Calculated properties

According to r2SCAN, BeHF (I212121, No. 24) (-1% biaxial strain in the (100) plane) (remark: without LO-TO splitting) has a highest Γ-point phonon frequency of 2064 cm^-1.
According to PET-OMat-S (machine-learned potential), Cd7S2Se2Te3 (R3m, No. 160) (remark: without LO-TO splitting) has a highest Γ-point phonon frequency of 257 cm^-1.
According to PBEsol, TiAl2 (Cmmm) (+6.75% shear strain between [100] and [001]) (remark: without LO-TO splitting) has a highest Γ-point phonon frequency of 395 cm^-1.
According to rVV10, rock-salt CdS (Fm-3m, No. 225) (+0.5% biaxial strain in the (110) plane) (remark: without LO-TO splitting) has a highest Γ-point phonon frequency of 124 cm^-1. Experimentally, CdS (F-43m) has a highest zone-centre phonon of 246 cm⁻¹ (film, 4.1 nm, 100 K, in situ resonant Raman).
At the PBEsol level, TiRu2RhAl2 (Cmmm, No. 65) (remark: without LO-TO splitting) shows a highest Γ-point phonon frequency of 349 cm^-1.
According to PET-OMat-S (machine-learned potential), Ir2PtNiAl2 (P4mm) (remark: without LO-TO splitting) has a highest Γ-point phonon frequency of 387 cm^-1.
According to PET-OMat-S (machine-learned potential), ZrNbCN (P21/m, No. 11) (remark: without LO-TO splitting) has a highest Γ-point phonon frequency of 637 cm^-1.
According to r2SCAN, LiAgGa2S4 (I-4, No. 82) (remark: without LO-TO splitting) has a highest Γ-point phonon frequency of 362 cm^-1.
At the PET-OMat-S (machine-learned potential) level, Cu2SiSeTe2 (Cmc21) (remark: without LO-TO splitting) shows a highest Γ-point phonon frequency of 350 cm^-1.
According to PBEsol, MgAs2S6 (C2/m, No. 12) (remark: without LO-TO splitting) has a highest Γ-point phonon frequency of 407 cm^-1.
According to r2SCAN, MgCd2ZnTe4 (I-4, No. 82) (remark: without LO-TO splitting) has a highest Γ-point phonon frequency of 255 cm^-1.
According to r²SCAN+D3(BJ), ZrHf2Se4Te2 (P3m1, No. 156) (on the lattice of ZrPt2Se4Te2) (remark: without LO-TO splitting) has a highest Γ-point phonon frequency of 256 cm^-1.
At the PET-MAD-S 1.6 (machine-learned potential) level, ZrNbRu (I4mm, No. 107) (remark: without LO-TO splitting) shows a highest Γ-point phonon frequency of 256 cm^-1.
According to r2SCAN, Al3P2As (P3m1, No. 156) (at 3 GPa) (remark: without LO-TO splitting) has a highest Γ-point phonon frequency of 461 cm^-1.
At the PET-OMat-S (machine-learned potential) level, MnBeZn2O4 (I-42m) (-2.4% uniaxial strain along [110]) (remark: without LO-TO splitting) shows a highest Γ-point phonon frequency of 657 cm^-1.
At the HSE06 level, CsInMo2O8 (P-3m1) (remark: without LO-TO splitting) shows a highest Γ-point phonon frequency of 1012 cm^-1.
According to r2SCAN, KLaTl2I6 (R3) (remark: without LO-TO splitting) has a highest Γ-point phonon frequency of 127 cm^-1.
According to LDA, Ca2PH (P-3m1, No. 164) (remark: without LO-TO splitting) has a highest Γ-point phonon frequency of 549 cm^-1.
According to r2SCAN, zeta′-Au5Sn (-0.75% uniaxial strain along [0001]) (remark: without LO-TO splitting) has a highest Γ-point phonon frequency of 136 cm^-1.
At the SevenNet-l3i5 (machine-learned potential) level, BaLaCuS3 (Cmcm) (remark: without LO-TO splitting) shows a highest Γ-point phonon frequency of 288 cm^-1.
According to r2SCAN, NiAs-type PtSn (-0.75% biaxial strain in the (0001) plane) (remark: without LO-TO splitting) has a highest Γ-point phonon frequency of 186 cm^-1.
At the PET-OMat-S+D3(BJ) (machine-learned potential) level, YScIn2N4 (I4/mmm, No. 139) (at 4 GPa) (remark: without LO-TO splitting) shows a highest Γ-point phonon frequency of 517 cm^-1.
At the PBEsol level, Rb2PdS2 (Immm, No. 71) (remark: without LO-TO splitting) shows a highest Γ-point phonon frequency of 319 cm^-1.
According to HSE06, Ag3BiSe4 (P-43m, No. 215) (remark: without LO-TO splitting) has a highest Γ-point phonon frequency of 181 cm^-1.